SnSi3 (Pmmn) by PBEsol -> cell volume per atom 23.2 Å³ per atom
1T-Se2Ti by r2SCAN+D3(BJ) -> cell volume per atom 21.8 Å³ per atom [measured: volume = 21.80 Å³/atom (diffraction)]
Rh5SiZn4 (P4/mmm, #123) by r2SCAN+D3(BJ) -> cell volume per atom 12.9 Å³ per atom
La2S3 (C2/m, #12) by PET-MAD-S 1.6 (machine-learned potential) -> cell volume per atom 31.3 Å³ per atom [measured: La2S3 (Pnma): volume = 25.78 Å³/atom (diffraction)]
Ga2SeSi (I-42d, #122) by r²SCAN -> cell volume per atom 23.2 Å³ per atom
Ag7Au2PdSn2 (Cm, #8) by MACE-MPA-0 (machine-learned potential) -> cell volume per atom 18.7 Å³ per atom
C15b HfNi5 by PET-OMat-S (machine-learned potential) -> cell volume per atom 12.3 Å³ per atom
Ge8S3Se3Sn2Te4 (Amm2, #38) by r²SCAN -> cell volume per atom 25.2 Å³ per atom